At the PET-OMat-S (machine-learned potential) level, a sheet of AlB3N2P2 (+3% biaxial strain in its plane) shows an energy relative to the unstrained cell of 23.06 meV/atom and a mean in-plane stress, positive in tension of 5.772 N/m. In experiments on ZrTiO4 (alloy, Pbcn), the band gap is 3.65 eV (diffuse reflectance at room temperature). At the PW91 level, ZrTiO4 in Cmmm shows a calculated band gap of 2.08 eV. According to PBE, TiSiO₄ in F-43m has a lowest optical phonon at the zone centre (negative if imaginary) of -29.70 cm⁻¹. At the r2SCAN+D3(BJ) level, Ga4Se3S in P3m1 shows a formation energy of -0.71 eV per atom. According to PBE+U, NiCoSrBaO₅ in Pmmm (P = 8 GPa) (remark: doubtful: the run may have ended in a false, metastable or unconverged electronic or spin state) has a density of states within about 0.2 eV of the Fermi level of 0.404 states/eV per atom, a spin polarisation near the Fermi level of -77.82 % and a largest spin moment on one atom of 3.154 μB. According to optB86b-vdW, HgPdMgLi in F-43m has a lowest optical phonon at the zone centre (negative if imaginary) of 121.8 cm⁻¹. At the PBEsol level, Ti₂LaNaO₆ in P4/mmm shows a density of 5.064 g/cm³, a mean distance to the nearest neighbour of 2.079 Å, a lattice constant a of 3.855 Å, a lattice constant c of 7.801 Å and a mean distance from the Ti site to its 6 nearest neighbours of 1.943 Å. At the r2SCAN level, ScHf2TaO8 in I-4 shows a volume of 10.9 Å³ per atom.